DFT results

NbTa in Pm-3m by PBE -> mean atomic volume 18.2 Å3/atom
Cl4Zr in P2/c by SevenNet-l3i5+D3(BJ) (machine-learned potential) -> mean atomic volume 27.7 Å3/atom; vs experiment: volume 27.82 Å³/atom (diffraction)
Al2GaIn3N6 in Cm by PET-OMAD-S (machine-learned potential) -> mean atomic volume 13.1 Å3/atom
rutile F2Mn in P42/mnm by CHGNet 0.3.0 (machine-learned potential) (remark: not the ground state) -> mean atomic volume 13.7 Å3/atom; vs experiment: volume 13.10 Å³/atom (diffraction)
HfN3NbZr in Fmm2 by PET-MAD-S 1.6 (machine-learned potential) -> mean atomic volume 11.6 Å3/atom
CSi9 in R3m by Tersoff (force field) -> mean atomic volume 18.0 Å3/atom
Cu2Sb-type MnAlGe in P4/nmm by PBEsol -> mean atomic volume 14.4 Å3/atom; vs experiment: volume 15.15 Å³/atom (diffraction)
Hg2STe in P-4m2 by LDA -> mean atomic volume 29.1 Å3/atom